Calculated properties

Task: estimate the PBE+D3(BJ) result for GaAlSeS in P3m1 (biaxially strained by +1.2% in the (0001) plane).
Answer: strain component in the direction normal to (0001) -0.646 %

Task: estimate the GGA-PBEsol result for In₄Al₂P₃Sb₃ in Cm ((001) biaxial strain, ε_∥ = +3%, ε_⊥ = 0).
Answer: mean NN distance 2.609 angstrom, shortest In nearest-neighbour distance 2.591 angstrom and longest In–neighbour distance in the first coordination sphere 2.853 angstrom

Task: estimate the r2SCAN+D3(BJ) result for 1T-TiSe2 in P-3m1 (+2% biaxial strain in the (0001) plane).
Answer: strain component in the direction normal to (0001) -1.594 %

Measurements on AlN (F-43m) find a highest zone-centre phonon of 646 cm⁻¹ (film, infrared spectroscopic ellipsometry).
Task: estimate the DFT-LDA result for wurtzite AlN in P63mc (remark: without LO-TO splitting).
Answer: highest phonon wavenumber at q = 0 (without LO–TO splitting) 730 1/cm

Task: estimate the r²SCAN result for the sodium copper palladium fluoride Na₄CuPdF₈ in P-1 ((001) biaxial strain, ε_∥ = +2.4%, ε_⊥ = 0).
Answer: largest single-site spin moment (m_max) 0.761 Bohr magnetons, energy relative to the unstrained structure 4.860 meV atom⁻¹ and mean biaxial stress (tension positive) 2.408 GPa

Experimentally, CoSO4 (Pnma) at ambient pressure has a volume of 11.45 Å³/atom (diffraction).
Task: estimate the GGA-PBE result for α-cobalt sulfate (1.5 GPa).
Answer: average volume per atom 11.4 Å3/atom

Q: What does r2SCAN+rVV10 give for a sheet of SnSSe (remark: doubtful)?
A: The electron affinity χ is 5.34 eV.

Task: estimate the GGA-PBEsol result for ZrCd₃ intermetallic in Pm-3m.
Answer: C44 59.09 GPa, Poisson's ratio (Voigt–Reuss–Hill average) 0.324, longitudinal sound speed in the polycrystalline material 4.011 km/s, isotropic aggregate V_S 2.047 km/s and Θ_D (elastic) 249.5 K

Q: What does GGA-PBEsol give for In₂PAs in P-4m2?
A: The lowest q = 0 optical phonon frequency ν_opt (minus sign if imaginary) is 55.55 1/cm.

Q: What does LAK give for the hafnium titanium vanadium nitride HfTiVN₃ in C2/c?
A: The electronic density of states near the Fermi level (within about 0.4 eV) is 0.330 states/eV per atom, the spin polarization near E_F is 4.94 % and the largest single-site spin moment (m_max) is 1.901 Bohr magnetons.

Task: estimate the GLLB-SC result for an atomically thin sheet of arsenic.
Answer: calculated direct band gap 3.060 eV

When IrO2 (P42/mnm) is measured, the volume is 10.68 Å³/atom (diffraction).
Q: What does SevenNet-0 (machine-learned potential) give for fluorite IrO2 in Fm-3m?
A: The average volume per atom is 10.0 Å3/atom.

Task: estimate the MACE-MPA-0 (machine-learned potential) result for NiPt3Si4 in I4mm.
Answer: K_0 195 GPa

Task: estimate the GGA-PBEsol result for an atomically thin sheet of Hf₂S₂SeTe.
Answer: calculated energy band gap 0.00 eV

Q: What does GGA-PBEsol give for the indium gallium phosphide InGaP₂ in P3m1 (biaxially strained by -1.5% in the (0001) plane)?
A: The energy relative to the unstrained structure is 5.192 meV atom⁻¹ and the mean biaxial stress (tension positive) is -2.497 GPa.

Q: What does r²SCAN give for NiCo5Pd2 in P3m1 (+1.5% biaxial strain in the (0001) plane)?
A: The net magnetic moment μ is 1.29 μB/atom.

Q: What does DFT-LDA give for the cadmium iron oxide CdFeO₂ in P4/mmm?
A: The calculated energy band gap is 0.00 eV.

Q: What does r²SCAN give for Ce3Tl in Pm-3m (+2% biaxial strain in the (001) plane) (remark: doubtful)?
A: The average volume per atom is 29.9 Å3/atom.

Task: estimate the r²SCAN result for the hafnium niobium nitride Hf₅NbN₆ in P-3m1 (biaxially strained by +0.5% in the (0001) plane).
Answer: strain component in the direction normal to (0001) -0.420 %

Q: What does r²SCAN give for the magnesium titanium cobalt carbide MgTiCo₆C₂ in P4/mmm (+2% strain along [100], no Poisson relaxation)?
A: The energy relative to the unstrained structure is 5.386 meV atom⁻¹ and the uniaxial normal stress (compression negative) is 7.987 GPa.

Task: estimate the r²SCAN result for AuIn4 in Ccce (+1% biaxial strain in the (010) plane).
Answer: longest Au–neighbour distance in the first coordination sphere 2.868 angstrom and strain component in the direction normal to (010) -1.307 %

Q: What does r2SCAN+rVV10 give for Cd2SSe in P4/nmm?
A: The lowest q = 0 optical phonon frequency ν_opt (minus sign if imaginary) is 43.08 1/cm.

Q: What does PBE0@PBE give for SnGe₇S₂Se₆ in Pm (biaxially strained by +1.6% in the (001) plane)?
A: The calculated energy band gap is 1.88 eV.

Q: What does rev-vdW-DF2 give for HfPtSe4 in C2/m (-0.5% biaxial strain in the (100) plane)?
A: The average volume per atom is 23.4 Å3/atom.

Task: estimate the GGA-PBEsol result for the lead titanium tin oxide PbTi₂SnO₆ in P4/mmm.
Answer: a-axis length 5.532 angstrom, c-axis length 3.911 angstrom, ρ 7.182 g/cm³ and mean NN distance 2.117 angstrom

Task: estimate the GGA-PBEsol result for LiCd₅O₃F₅ in R3m (biaxially strained by +1% in the (0001) plane) (remark: doubtful).
Answer: hole eff. mass (directional harmonic avg.) 1.743 m₀

Q: What does PBE+D3(BJ) give for ScTaSe₂Te₂ in P3m1 (uniaxial [11-20] strain of -2%)?
A: The average Poisson strain is 0.532 %.

Task: estimate the GGA-PBEsol result for the lithium scandium indium oxide Li₂ScInO₄ in I-4m2.
Answer: a-axis length 4.244 angstrom, c-axis length 9.300 angstrom, ρ 4.712 g/cm³ and mean NN distance 2.123 angstrom

Task: estimate the vdW-DF result for the gallium aluminum antimonide GaAlSb₂ in R3m (remark: without LO-TO splitting).
Answer: highest phonon wavenumber at q = 0 (without LO–TO splitting) 299 1/cm

As measured, BiSbSe2Te (alloy, R-3m) has a band gap of 0.26 eV (5 K, onset of infrared transmittance).
Q: What does GW (G0W0@PBE) give for BiSbSe₂Te in R3m?
A: The calculated energy band gap is 0.57 eV.

Q: What does GFN1-xTB (tight binding) give for the iridium cobalt silicide IrCo₄Si₁₀ in I4/mmm?
A: The isotropic shear modulus μ (Hill approximation) is 39.47 GPa, the Hill Young's modulus E_H is 109.8 GPa, the C11 is 224.8 GPa, the C12 is 125.9 GPa, the C13 is 153.0 GPa and the C33 is 191.6 GPa.

Measurements on Ga2AlN3 (alloy, P63mc) find a band gap of 4.09 eV (film, photoluminescence peak).
Q: What does HSE06@PBE give for the gallium aluminum nitride Ga₂AlN₃ in Cmc2₁ (biaxially strained by -2.4% in the (001) plane)?
A: The calculated energy band gap is 4.10 eV.